DFT results

Within DFT (r2SCAN), MoMn2P12 [C2/c] (at 600 K) is found to have a κ_lat (a axis) of 14 W m-1 K-1, a phonon thermal conductivity along b of 14 W m-1 K-1 and a κ_lat (c axis) of 12 W m-1 K-1.
Within DFT (r2SCAN), BaSrTi2N4 [P4mm] (remark: signs depend on the cell's orientation) is found to have an ionic contribution to the electro-optic coefficient r33 of -0.08 pm/V, an ionic contribution to the electro-optic coefficient r13 of 0.04 pm/V and an ionic contribution to the electro-optic coefficient r51 of 0.37 pm/V.
InTaO₄ [I4₁md] was studied in DFT (r2SCAN) (remark: signs depend on the cell's orientation), where its piezoelectric strain constant d15 equals 1.5 pC/N, its piezoelectric strain constant d31 equals -0.1 pC/N and its piezoelectric strain constant d33 equals -1.3 pC/N.
Within r2SCAN with spin–orbit coupling, LiDyGe [P-62m] (remark: The undoped crystal's own electrons and holes change the coefficient by 10 μV/K or more up to 10²⁰ per cm³ at 300 K, up to 10²⁰ at 600 K and up to 10²¹ at 900 K, and the second set's often at heavier doping and lower temperature too. Those values, of which some even have their sign reversed, hang on the overlap, and on giving electrons and holes the same relaxation time. r2SCAN can close a real gap. In the DFT code and without spin-orbit coupling, HSE06 gives these bands no gap) is found to have an intrinsic a-axis thermopower at 300 K of 5 μV/K, an intrinsic a-axis thermopower at 600 K of 25 μV/K, an intrinsic a-axis thermopower at 900 K of 39 μV/K, an intrinsic Seebeck coefficient along the c axis at 300 K of -62 μV/K, an intrinsic Seebeck coefficient along the c axis at 600 K of -60 μV/K and an intrinsic Seebeck coefficient along the c axis at 900 K of -53 μV/K.
perovskite NaOsO₃ was studied in DFT (r2SCAN), where its one-dimensional r.m.s. amplitude of vibration of sodium atoms at 298 K equals 0.100 Å, its one-dimensional r.m.s. amplitude of vibration of osmium atoms at 298 K equals 0.047 Å and its one-dimensional r.m.s. amplitude of vibration of oxygen atoms at 298 K equals 0.077 Å.
Electrons in Sr2MoO5 [P1] was studied in HSE06 with spin–orbit coupling, where its thermoelectric power at 900 K and a carrier density of 1e+18 cm⁻³ equals -817 μV/K, its thermoelectric power at 900 K and a carrier density of 1e+19 cm⁻³ equals -619 μV/K, its thermoelectric power at 900 K and a carrier density of 1e+20 cm⁻³ equals -421 μV/K and its thermoelectric power at 900 K and a carrier density of 1e+21 cm⁻³ equals -225 μV/K.
NaPb₂LaS₄ [I4/mmm] (at a temperature of 300 K) was studied in r2SCAN+rVV10, where its 100 × F_cubic/F_harmonic at classical thermal displacements equals 22, its percentage contribution of four-phonon processes to the scattering of heat-carrying phonons equals 16 and its percentage contribution of tunneling to thermal conductivity equals 11.
Electrons in ScGaO₃ [R3̄] was studied in HSE06 with spin–orbit coupling, where its maximum power factor divided by relaxation time at 300 K equals 41 ×10¹⁰ W/(m K² s), its maximum power factor divided by relaxation time at 600 K equals 58 ×10¹⁰ W/(m K² s) and its maximum power factor divided by relaxation time at 900 K equals 65 ×10¹⁰ W/(m K² s).
Within r2SCAN+rVV10, Cu(AsF₆)₂ [P1̄] (at a temperature of 300 K) is found to have a phonon frequency below which 50% of the heat is carried of 49 cm⁻¹ and a phonon frequency below which 90% of the heat is carried of 253 cm⁻¹.
Within hybrid DFT (HSE06), holes in NdNbO4 [C2/c] is found to have a thermoelectric power at 300 K and a carrier density of 1e+18 cm⁻³ of 642 μV/K, a thermoelectric power at 300 K and a carrier density of 1e+19 cm⁻³ of 444 μV/K, a thermoelectric power at 300 K and a carrier density of 1e+20 cm⁻³ of 257 μV/K and a thermoelectric power at 300 K and a carrier density of 1e+21 cm⁻³ of 108 μV/K.
PON [I212121] was studied in DFT (r2SCAN), where its phonon frequency ω of the mode with the highest Raman intensity equals 465 cm⁻¹, its strongest Raman peak area as % of total spectral area equals 72, its scattering efficiency of the strongest Raman line equals 180 ×10⁻⁹ per cm per sr, its sum of the scattering efficiencies of all Raman lines equals 250 ×10⁻⁹ per cm per sr and its ⟨ε∞⟩ equals 3.04.
Rb₂TeI₆ [Fm3̄m] was studied in r2SCAN+rVV10 (remark: has imaginary modes), where its largest imaginary phonon frequency equals -23 cm⁻¹, its phonon cut-off frequency ν_max equals 185 cm⁻¹ and its highest LO phonon frequency at Γ equals 183 cm⁻¹.
Ni₂V₂O₇ [P2₁/c] (at a temperature of 300 K) was studied in r2SCAN+U, where its phonon frequency at 50% of cumulative κ_lat (grain size 100 nm) equals 81 cm⁻¹ and its phonon frequency at 90% of cumulative κ_lat (grain size 100 nm) equals 159 cm⁻¹.
CuAu-type CuInS₂ was studied in r2SCAN with spin–orbit coupling (remark: The undoped crystal's own electrons and holes change the coefficient by 10 μV/K or more up to 10¹⁹ per cm³ at 600 K and up to 10²⁰ at 900 K, and the second set's often at heavier doping and lower temperature too. Those values, of which some even have their sign reversed, hang on the gap, and on giving electrons and holes the same relaxation time. r2SCAN usually makes a gap too narrow. HSE06 gives these bands a gap of 1.12 eV), where its S_undoped(300 K) with DOS scattering equals -461 μV/K, its S_undoped(600 K) with DOS scattering equals -210 μV/K and its S_undoped(900 K) with DOS scattering equals -136 μV/K.
Electrons in PbZrO3 [Pbam] was studied in HSE06 with spin–orbit coupling, where its highest power factor normalised by the relaxation time at 300 K with a Seebeck coefficient of magnitude no less than 100 microvolts per K equals 2.8 ×10¹⁰ W/(m K² s) and its highest power factor normalised by the relaxation time at 600 K with a Seebeck coefficient of magnitude no less than 100 microvolts per K equals 13 ×10¹⁰ W/(m K² s).
Gd₂Si₂O₇ [P4₁2₁2] was studied in DFT (r2SCAN), where its atomic volume equals 13 Å³ per atom. As measured, Gd2Si2O7 (P-1) has a volume of 12.29 Å³/atom (diffraction).
Sr₃Al₂As₄ [C2/c] was studied in r2SCAN with spin–orbit coupling, where its Seebeck coefficient along the most conductive principal axis at 900 K without doping equals 503 μV/K, its intrinsic Seebeck coefficient along the second most conductive axis at 900 K equals -178 μV/K and its intrinsic S at T = 900 K along the principal axis with the smallest σ equals -127 μV/K.
Within r2SCAN with spin–orbit coupling, electrons in Sr₃Nb₂O₈ [R3̄m] is found to have a highest power factor normalised by the relaxation time at 300 K with a Seebeck coefficient of magnitude no less than 100 microvolts per K of 2.8 ×10¹⁰ W/(m K² s), a highest power factor normalised by the relaxation time at 600 K with a Seebeck coefficient of magnitude no less than 100 microvolts per K of 7.7 ×10¹⁰ W/(m K² s) and a highest power factor normalised by the relaxation time at 900 K with a Seebeck coefficient of magnitude no less than 100 microvolts per K of 18 ×10¹⁰ W/(m K² s).
Within DFT (r2SCAN), PrTaO₄ [P2₁/c] (at a temperature of 300 K) is found to have a lattice thermal conductivity along the a axis within a single 100 nm grain of 1.6 W m-1 K-1, a κL along b in a single 100 nm grain of 2.3 W m-1 K-1 and an intragrain lattice thermal conductivity along c for a grain size of 100 nm of 3.4 W m-1 K-1.
Within DFT (r2SCAN), AgCuIn₂S₄ [I4̄] (at a temperature of 300 K) is found to have a lattice thermal conductivity of 2.5 W m-1 K-1, a lattice thermal conductivity κ_pure of isotopically pure material of 2.5 W m-1 K-1, a phonon thermal conductivity for a grain size of 100 nm of 1.4 W m-1 K-1, a lattice thermal diffusivity (D_lat) of 1.5 mm²/s, a volumetric heat capacity at constant volume of 1.67 MJ/(m³ K) and a heat-capacity-weighted phonon–phonon linewidth in per cent of frequency of 2.2.
Holes in LiNbO3-type MgTiO₃ was studied in HSE06 with spin–orbit coupling, where its maximum power factor divided by relaxation time at 300 K equals 15 ×10¹⁰ W/(m K² s), its maximum power factor divided by relaxation time at 600 K equals 34 ×10¹⁰ W/(m K² s) and its maximum power factor divided by relaxation time at 900 K equals 40 ×10¹⁰ W/(m K² s).
tetragonal Ru₂Ge₃ was studied in r2SCAN with spin–orbit coupling (remark: The undoped crystal's own electrons and holes change the coefficient by 10 μV/K or more up to 10¹⁸ per cm³ at 600 K and up to 10¹⁹ at 900 K, and the second set's often at heavier doping and lower temperature too. Those values hang on the gap, and on giving electrons and holes the same relaxation time. HSE06 gives these bands a gap of 0.78 eV), where its intrinsic a-axis thermopower at 300 K equals 347 μV/K, its intrinsic a-axis thermopower at 600 K equals 170 μV/K, its intrinsic a-axis thermopower at 900 K equals 107 μV/K, its intrinsic Seebeck coefficient along the c axis at 300 K equals 805 μV/K, its intrinsic Seebeck coefficient along the c axis at 600 K equals 414 μV/K and its intrinsic Seebeck coefficient along the c axis at 900 K equals 286 μV/K.
Within r2SCAN+rVV10, AgAlGeSe₄ [I4̄] (at a temperature of 300 K) is found to have a phonon frequency at 50% of cumulative κ_lat (grain size 100 nm) of 33 cm⁻¹ and a phonon frequency at 90% of cumulative κ_lat (grain size 100 nm) of 93 cm⁻¹.
NiAlF₅ [Immm] was studied in hybrid DFT (HSE06), where its electronic part of the relative permittivity (εel) equals 2.09, its index of refraction equals 1.45, its birefringence equals 0.035, its sub-gap reflectivity R equals 0.033 and its optical polarizability equals 5.05 Å³ per formula unit.